According to r²SCAN, BaPtO3 [Pm-3m] has a volume per atom of 13.5 Å^3/atom.

At the r²SCAN+rVV10 level, In2GaAlAs4 [R3m] shows a volume per atom of 25.3 Å^3/atom.

According to r²SCAN+U, Cu2Mo3O12 [R-3c] has a volume per atom of 16.7 Å^3/atom.

At the GGA-PBEsol level, Zr5Ge3O16 [P-4] shows a volume per atom of 10.6 Å^3/atom.

At the r²SCAN+rVV10 level, YGeTe [P-3m1] (non-spin-polarized) shows a volume per atom of 28.7 Å^3/atom.

According to r²SCAN+U+rVV10, AgFe(CO3)(SeO3) [R3] has a volume per atom of 11.7 Å^3/atom.

According to r²SCAN+rVV10, Mg2Zn16P6Se9 [F222] has a volume per atom of 20.7 Å^3/atom.

At the r²SCAN+U+rVV10 level, SrTiO3 [P63/mmc] shows a volume per atom of 12.3 Å^3/atom. In the lab, SrTiO3 (Pm-3m) shows a volume of 11.91 Å³/atom (diffraction).

According to r²SCAN, Ru3Nb5O16 [P-42_1m] has a volume per atom of 11.3 Å^3/atom.

At the r²SCAN level, KTl7U2O10 [P1] shows a volume per atom of 19.8 Å^3/atom.

At the B3LYP level, Pt7IrO15F [P3_2] shows a volume per atom of 10.2 Å^3/atom.

At the r²SCAN level, Ga2SnO4 [Ama2] shows a volume per atom of 14.9 Å^3/atom.

At the vdW-DF-cx level, ZnHPTeO6 [P21] shows a volume per atom of 11.7 Å^3/atom.

According to HSE, CsNd2CuSe3S [Cmcm] has a volume per atom of 28.5 Å^3/atom.

According to HSE, ilmenite CdSnO3 has a volume per atom of 13.0 Å^3/atom.

At the r²SCAN level, RbBiO2 [C2/c] shows a volume per atom of 21.4 Å^3/atom.

At the r²SCAN level, MgAl2O4 [R3m] shows a volume per atom of 9.4 Å^3/atom. In experiments on MgAl2O4 (Fd-3m), the volume is 9.87 Å³/atom (diffraction).

At the HSE level, NaTl2NbO4 [Pmn2_1] shows a volume per atom of 22.8 Å^3/atom.

At the r²SCAN level, AcThRh2 [Pmmn] shows a volume per atom of 24.6 Å^3/atom.

According to r²SCAN, GdLu2H3O3 [Pnma] has a volume per atom of 12.1 Å^3/atom.

According to r²SCAN+rVV10, CsIn2GaSb2Te2 [I-4m2] has a volume per atom of 35.6 Å^3/atom.

According to HSE, SrMn11SeS11 [Cm] has a volume per atom of 18.6 Å^3/atom.

At the r²SCAN+rVV10 level, CuHgZnAlTe4 [I-4] shows a volume per atom of 29.0 Å^3/atom.

According to HSE, Be2SnSiP4 [I-4] has a volume per atom of 18.1 Å^3/atom.

According to r²SCAN, Lu8Hf6O23 [P1] has a volume per atom of 12.8 Å^3/atom.

According to r²SCAN, DyPaO4 [I4_1/amd] has a volume per atom of 12.8 Å^3/atom.

At the r²SCAN+rVV10 level, Mo2SiSe2S4 [Cmm2] shows a volume per atom of 23.2 Å^3/atom.

At the r²SCAN level, CaSb2O4 [P4_2/mbc] shows a volume per atom of 18.7 Å^3/atom.

According to r²SCAN+rVV10, CsRbNi12In14 [P2/m] has a volume per atom of 20.0 Å^3/atom.

According to r²SCAN, CaBiO(CO3)F [Pca2_1] has a volume per atom of 12.3 Å^3/atom. Measurements on CaBiO(CO3)F (Pmmn) find a volume of 12.23 Å³/atom (diffraction).

At the r²SCAN level, CdGaON [P-3m1] shows a volume per atom of 12.5 Å^3/atom.

According to r²SCAN+rVV10, Sc2HfC2Bi2 [R-3m] has a volume per atom of 19.6 Å^3/atom.